When K2GeClBr3 (Immm, no. 71) (on the lattice of Rb2GeClBr3) is calculated with HSE06, the calculated E_gap is 1.86 eV.
When AlB2N3 (P-4m2) (+1.5% biaxial strain in the (001) plane) is calculated with HSE06, the calculated E_gap is 3.61 eV.
When Ga7PSb6 (I-4m2) (on the lattice of Al7PSb6) is calculated with HSE06, the calculated E_gap is 0.67 eV.
When Nb2Ir3Pt3 (Fmmm) is calculated with HSE06, the calculated E_gap is 0.00 eV.
We ran LDA on ordered Mg0.5Hg0.5Te (Cm, no. 8) and found that its calculated E_gap is 0.93 eV.
When the lutetium indium tin oxide Lu2InSn3O6 (C2/m, no. 12) is calculated with HSEsol+SOC, the calculated E_gap is 0.00 eV.
We ran M06-SX on LaTlSe2 (R-3m) and found that its calculated E_gap is 2.31 eV.
When tetragonal indium monotelluride (I4/mcm, no. 140) is calculated with HSE06, the calculated E_gap is 0.33 eV. Experiment gives it a band gap of 0.4 eV (tetragonal TlSe-type, 77 K, scanning tunnelling spectroscopy).